When PdPt2 [P6_3/mmc, #194] is calculated with linear response in PBEsol, the λe-ph is 0.45. We ran linear response in PBEsol on Zr2H [Pn-3m, #224] and found that its λe-ph is 0.71. We ran linear response in PBEsol on Be4Al3B4 [I4/mmm, #139] and found that its λe-ph is 0.42. When La3SnC [Pm-3m, #221] is calculated with linear response in r²SCAN, the λe-ph is 0.79. When SrHg2In2 [I4/mmm, #139] is calculated with linear response in r²SCAN, the λe-ph is 0.61. When Zr2TiTaP2 [Immm, #71] is calculated with linear response in PBEsol, the λe-ph is 0.33. When SrAu2Ge2 [I4/mmm, #139] is calculated with linear response in PBEsol, the λe-ph is 0.73. When Y2MgTlPb2 [Immm] is calculated with linear response in PBEsol, the λe-ph is 0.40. When ZrReTc [Imma, #74] is calculated with linear response in r²SCAN, the λe-ph is 1.47. When SrSn [Cmcm, #63] is calculated with linear response in PBEsol, the λe-ph is 0.26. When Hf4Ti2C [R-3m] is calculated with linear response in PBEsol, the λe-ph is 0.35. When Y3MgN [Pm-3m] is calculated with linear response in PBEsol, the λe-ph is 0.33. We ran linear response in PBEsol on CaRh2 [Fd-3m, #227] and found that its λe-ph is 1.63. In experiments on it, the electron–phonon coupling constant is 0.63 (polycrystal, by McMillan's formula, McMillan equation). We ran linear response in PBEsol on Ca3Pd4In4 [I-43m] and found that its λe-ph is 0.32. We ran linear response in PBEsol on NaAl2Ge2 [P-3m1] and found that its λe-ph is 0.56. We ran linear response in PBEsol on TaTc [Pm-3m] and found that its λe-ph is 0.13.